DFT results

* Ga2KLiS4 (#82): LDA (remark: doubtful: it includes the strain energy of another functional's geometry) ΔEf -1.05 eV atom⁻¹
* Be5Ti (#191): MS2 ΔEf -0.19 eV atom⁻¹
* H6OsSr2 (#225): HSE ΔEf -0.68 eV atom⁻¹
* Pb4SSe4Sn (#160): PET-MAD-S 1.6 (machine-learned potential) ΔEf -0.63 eV atom⁻¹
* LaPdBi2 (P4/nmm): N12 ΔEf -0.79 eV atom⁻¹
* BaGa2MgZn (#119): HSE ΔEf -0.34 eV atom⁻¹
* Bi2GeTe4 (#12): LDA ΔEf -0.12 eV atom⁻¹ [experiment: Bi2GeTe4 (R-3m): formation enthalpy = -149.8 kJ/mol (powder, 298 K, EMF of concentration cells)]
* Ag2CdZn3Ga2S8 (P1): GGA-PBEsol ΔEf -0.65 eV atom⁻¹
* Si2TaZr (#26): PET-OMat-S (machine-learned potential) ΔEf -0.68 eV atom⁻¹
* CsBi2F7 (Cmmm): r²SCAN ΔEf -2.70 eV atom⁻¹
* Rb2LiBi (Cmcm): r²SCAN ΔEf -0.55 eV atom⁻¹
* AlInNb2O8 (#3): OFR2 ΔEf -2.62 eV atom⁻¹
* SnZr2 (#139): r²SCAN ΔEf -0.47 eV atom⁻¹
* CGeSiSn (#156): HSE ΔEf 0.41 eV atom⁻¹
* Ba2CuSe3 (#71): mBEEF ΔEf -1.54 eV atom⁻¹
* Ag2RhTi (#139): MACE-MPA-0 (machine-learned potential) ΔEf -0.16 eV atom⁻¹